Simulation summary

Ca2CrZrO6 (P21/c); r²SCAN+U and HSE06; optical permittivity ε_opt 4.95; lattice contribution to the static dielectric constant 32.2; refractive index (RI) 2.22; optical anisotropy Δn 0.071; reflectance R (hν < E_g) 0.144; α_el 15.9 Å³ per formula unit
monoclinic La4CuO7 (C2/m, monoclinic); hybrid DFT (HSE06); optical permittivity ε_opt 4.50; refractive index (RI) 2.12; optical anisotropy Δn 0.201; reflectance R (hν < E_g) 0.129; α_el 23.4 Å³ per formula unit
trigonal RbInMo2O8 (P-3m1, trigonal); hybrid DFT (HSE06); optical permittivity ε_opt 2.79; refractive index (RI) 1.67; optical anisotropy Δn 0.050; reflectance R (hν < E_g) 0.063; α_el 20.1 Å³ per formula unit
orthorhombic CsGaH4 (Pnma, orthorhombic); DFT (r2SCAN); optical permittivity ε_opt 2.60; lattice contribution to the static dielectric constant 2.98; refractive index (RI) 1.61; optical anisotropy Δn 0.016; reflectance R (hν < E_g) 0.055; α_el 9.62 Å³ per formula unit
orthorhombic Ca(N3)2 (Fddd, orthorhombic); hybrid DFT (HSE06); optical permittivity ε_opt 2.94; refractive index (RI) 1.72; optical anisotropy Δn 0.381; reflectance R (hν < E_g) 0.069; α_el 8.64 Å³ per formula unit
monoclinic GaAlSe3 (Cc, monoclinic); hybrid DFT (HSE06); optical permittivity ε_opt 6.10; refractive index (RI) 2.47; optical anisotropy Δn 0.048; reflectance R (hν < E_g) 0.179; α_el 18.5 Å³ per formula unit
orthorhombic SiO2 (Cmc2_1, orthorhombic); hybrid DFT (HSE06); optical permittivity ε_opt 1.95; refractive index (RI) 1.40; optical anisotropy Δn 0.014; reflectance R (hν < E_g) 0.027; α_el 2.95 Å³ per formula unit [experiment: SiO2 (amorphous): electronic permittivity = 2.13; SiO2 (phase not stated): size of the birefringence = 0.009; SiO2 (α-cristobalite): refractive index = 1.484 (single value)]
hexagonal Sr7H12Cl2 (P-6, hexagonal); hybrid DFT (HSE06); optical permittivity ε_opt 3.60; refractive index (RI) 1.90; optical anisotropy Δn 0.019; reflectance R (hν < E_g) 0.096; α_el 37.4 Å³ per formula unit
ZrRuIrGa (F-43m); hybrid DFT (HSE06); optical permittivity ε_opt 31.4; refractive index (RI) 5.60; optical anisotropy Δn 0.000; reflectance R (hν < E_g) 0.486; α_el 13.5 Å³ per formula unit
tetragonal Pb2ZrTiO6 (I4mm, tetragonal); DFT (r2SCAN) (remark: has imaginary modes); optical permittivity ε_opt 6.02; refractive index (RI) 2.45; optical anisotropy Δn 0.051; reflectance R (hν < E_g) 0.177; α_el 20.3 Å³ per formula unit; max. polar LO freq. 809 cm⁻¹ [experiment: PbZr0.5Ti0.5O3 (alloy, P4mm): refractive index = 2.54 (film, ellipsometry at 633 nm); PbZr0.5Ti0.5O3 (perovskite, P4mm): electronic permittivity = 5.64 (film, spectroscopic ellipsometry)]
Mn3SiS2F6 (C2); hybrid DFT (HSE06); optical permittivity ε_opt 3.36; refractive index (RI) 1.83; optical anisotropy Δn 0.108; reflectance R (hν < E_g) 0.086; α_el 17.9 Å³ per formula unit
beta-Li3TaO4 (C2/c, monoclinic); hybrid DFT (HSE06); optical permittivity ε_opt 3.44; refractive index (RI) 1.85; optical anisotropy Δn 0.094; reflectance R (hν < E_g) 0.090; α_el 7.97 Å³ per formula unit
monoclinic MnSb2S4 (C2/m, monoclinic); hybrid DFT (HSE06); optical permittivity ε_opt 7.41; refractive index (RI) 2.72; optical anisotropy Δn 0.594; reflectance R (hν < E_g) 0.214; α_el 28.8 Å³ per formula unit
trigonal W3Se2S4 (P3m1, trigonal); r²SCAN and r²SCAN+rVV10; optical permittivity ε_opt 10.6; lattice contribution to the static dielectric constant 0.06; refractive index (RI) 3.26; optical anisotropy Δn 1.405; reflectance R (hν < E_g) 0.281; α_el 31.9 Å³ per formula unit
monoclinic Na2P2S6 (P2_1/m, monoclinic); hybrid DFT (HSE06); optical permittivity ε_opt 3.79; refractive index (RI) 1.95; optical anisotropy Δn 0.262; reflectance R (hν < E_g) 0.103; α_el 27.7 Å³ per formula unit
RbAlF4 (P4/mmm); DFT (r2SCAN); optical permittivity ε_opt 2.00; lattice contribution to the static dielectric constant 4.62; refractive index (RI) 1.41; optical anisotropy Δn 0.012; reflectance R (hν < E_g) 0.029; α_el 5.00 Å³ per formula unit
CuAlCr4S8 (F-43m); r²SCAN and HSE06; optical permittivity ε_opt 7.85; lattice contribution to the static dielectric constant 2.22; refractive index (RI) 2.80; optical anisotropy Δn 0.000; reflectance R (hν < E_g) 0.225; α_el 40.7 Å³ per formula unit
orthorhombic Cu3VTe2S2 (Cmm2, orthorhombic); hybrid DFT (HSE06); optical permittivity ε_opt 7.56; refractive index (RI) 2.75; optical anisotropy Δn 0.297; reflectance R (hν < E_g) 0.218; α_el 29.4 Å³ per formula unit
monoclinic Ba2VOF6 (Cc, monoclinic); hybrid DFT (HSE06); optical permittivity ε_opt 2.60; refractive index (RI) 1.61; optical anisotropy Δn 0.117; reflectance R (hν < E_g) 0.055; α_el 12.7 Å³ per formula unit
triclinic Ca2CrN3 (P-1, triclinic); hybrid DFT (HSE06); optical permittivity ε_opt 5.86; refractive index (RI) 2.42; optical anisotropy Δn 0.437; reflectance R (hν < E_g) 0.173; α_el 12.0 Å³ per formula unit
orthorhombic K2CuAs (Cmcm, orthorhombic); r²SCAN and r²SCAN+rVV10; optical permittivity ε_opt 5.98; lattice contribution to the static dielectric constant 4.09; refractive index (RI) 2.45; optical anisotropy Δn 0.542; reflectance R (hν < E_g) 0.176; α_el 16.1 Å³ per formula unit
hexagonal W2MoS6 (P-6m2, hexagonal); hybrid DFT (HSE06); optical permittivity ε_opt 10.1; refractive index (RI) 3.18; optical anisotropy Δn 1.428; reflectance R (hν < E_g) 0.272; α_el 30.2 Å³ per formula unit
monoclinic CoCr2Se3S (Cm, monoclinic); r²SCAN and HSE06; optical permittivity ε_opt 10.9; lattice contribution to the static dielectric constant 4.96; refractive index (RI) 3.31; optical anisotropy Δn 0.302; reflectance R (hν < E_g) 0.287; α_el 23.6 Å³ per formula unit
monoclinic PbCo3(P2O7)2 (P2_1/c, monoclinic); hybrid DFT (HSE06); optical permittivity ε_opt 3.15; refractive index (RI) 1.77; optical anisotropy Δn 0.037; reflectance R (hν < E_g) 0.078; α_el 25.7 Å³ per formula unit
Tl2Ti4O9 (C2/m); hybrid DFT (HSE06); optical permittivity ε_opt 4.83; refractive index (RI) 2.20; optical anisotropy Δn 0.108; reflectance R (hν < E_g) 0.140; α_el 28.1 Å³ per formula unit
rhombohedral SrIrF6 (R-3, rhombohedral); r²SCAN and HSE06; optical permittivity ε_opt 2.26; lattice contribution to the static dielectric constant 2.81; refractive index (RI) 1.50; optical anisotropy Δn 0.021; reflectance R (hν < E_g) 0.040; α_el 8.99 Å³ per formula unit
CuInSe2 (P-4m2); hybrid DFT (HSE06); optical permittivity ε_opt 8.31; refractive index (RI) 2.88; optical anisotropy Δn 0.082; reflectance R (hν < E_g) 0.235; α_el 16.4 Å³ per formula unit [experiment: CuInSe2 (I-42d): electronic permittivity = 8.1; CuInSe2 (chalcopyrite, I-42d): refractive index = 2.7]
monoclinic SrBiF5 (C2/c, monoclinic); hybrid DFT (HSE06); optical permittivity ε_opt 2.73; refractive index (RI) 1.65; optical anisotropy Δn 0.022; reflectance R (hν < E_g) 0.060; α_el 8.81 Å³ per formula unit
Co2B2O5 (P-1); r²SCAN+U and HSE06; optical permittivity ε_opt 3.26; lattice contribution to the static dielectric constant 4.49; refractive index (RI) 1.80; optical anisotropy Δn 0.101; reflectance R (hν < E_g) 0.082; α_el 8.98 Å³ per formula unit [experiment: refractive index = 1.82 (at 589 nm, least principal value)]
BaDy2CoO5 (Immm); hybrid DFT (HSE06); optical permittivity ε_opt 4.14; refractive index (RI) 2.03; optical anisotropy Δn 0.021; reflectance R (hν < E_g) 0.116; α_el 15.1 Å³ per formula unit
trigonal Ba3Zr2TiO9 (P-3m1, trigonal); DFT (r2SCAN); optical permittivity ε_opt 4.90; lattice contribution to the static dielectric constant 85.3; refractive index (RI) 2.21; optical anisotropy Δn 0.003; reflectance R (hν < E_g) 0.143; α_el 28.6 Å³ per formula unit
monoclinic AgMg2InSe4 (Cm, monoclinic); r²SCAN and r²SCAN+rVV10; optical permittivity ε_opt 5.92; lattice contribution to the static dielectric constant 3.12; refractive index (RI) 2.43; optical anisotropy Δn 0.071; reflectance R (hν < E_g) 0.174; α_el 31.7 Å³ per formula unit